compound	symmetry	system	lab value	method	result
ZrPdIn$_5$	P4/mmm	-	-	DFT (PBEsol)	density of states within about 0.4 eV of the Fermi energy 0.479 states/eV per atom
lanthanum ferrite	Pnma	-	ordered moment = 4.6 μB (orthorhombic perovskite, for Fe)	MGGAC	density of states within about 0.4 eV of the Fermi energy 0.267 states/eV per atom; degree of spin polarisation around E$_F$ -29.99 %; highest spin moment of any atom 3.922 μ_B
Au$_5$In$_2$	C2/c	-	-	AM05	density of states within about 0.4 eV of the Fermi energy 0.277 states/eV per atom
Sr$_2$IrPt$_3$Ga$_4$	P$\bar{4}$m2	point defect Ga$_{\mathrm{Pt}}^{0}$ (4-fold site), 30-atom supercell	-	r2SCAN meta-GGA	density of states within about 0.4 eV of the Fermi energy 0.443 states/eV per atom
MgScPd$_6$	P4/mmm	point defect Pd$_{\mathrm{Mg}}^{0}$, 32-atom supercell	-	BEEF-vdW	density of states within about 0.4 eV of the Fermi energy 0.841 states/eV per atom
TiAl3-type Pd$_3$In	-	point defect Ca$_{\mathrm{Pd}}$ (site 2 of 2), 1 in every 24 substituted	-	r2SCAN+SOC	density of states within about 0.4 eV of the Fermi energy 0.390 states/eV per atom
HfPt$_2$NiSi$_4$	Pm	point defect Pd$_{\mathrm{Pt}}$ (9-fold site), 1 in every 8 substituted	-	r2SCAN meta-GGA	density of states within about 0.4 eV of the Fermi energy 0.330 states/eV per atom
YRu$_4$P$_2$	P4$_2$/mnm	-	-	HSE06 hybrid DFT	density of states within about 0.4 eV of the Fermi energy 0.537 states/eV per atom
ZrNi4In	F-43m	Au substituting for Ni, 1 in 16	-	DFT (PBEsol)	density of states within about 0.4 eV of the Fermi energy 0.833 states/eV per atom
TiMnFeAl	F$\bar{4}$3m	point defect Pb$_{\mathrm{Al}}$, 1 in every 8 substituted	-	DFT (PBEsol)	density of states within about 0.4 eV of the Fermi energy 0.856 states/eV per atom; degree of spin polarisation around E$_F$ -75.27 %; total magnetic moment per cell 14.74 μ_B; highest spin moment of any atom 1.517 μ_B
Sr2AgZn	P4/mmm	-	-	HISS	density of states within about 0.4 eV of the Fermi energy 0.641 states/eV per atom
Pt2Zn3Sn2	P63/mmc	In substituting for Zn (9-fold site), 1 in 18	-	r2SCAN meta-GGA	density of states within about 0.4 eV of the Fermi energy 0.254 states/eV per atom
Sr3PdGa3	P-1	neutral Ga vacancy (next to 2 Ga), 28-atom cell	-	HSE06 hybrid DFT	density of states within about 0.4 eV of the Fermi energy 0.555 states/eV per atom
Zr$_2$O	P$\bar{3}$1m	point defect Vac$_{\mathrm{Zr}}^{0}$, 27-atom supercell	-	r2SCAN meta-GGA	density of states within about 0.4 eV of the Fermi energy 0.581 states/eV per atom
CuNiAl$_3$	Cmcm	-	-	HSE06 hybrid DFT	density of states within about 0.4 eV of the Fermi energy 0.324 states/eV per atom
hafnium diantimonide	I4/mcm	point defect Ta$_{\mathrm{Hf}}$, 1 in every 8 substituted	-	DFT (PBEsol)	density of states within about 0.4 eV of the Fermi energy 0.375 states/eV per atom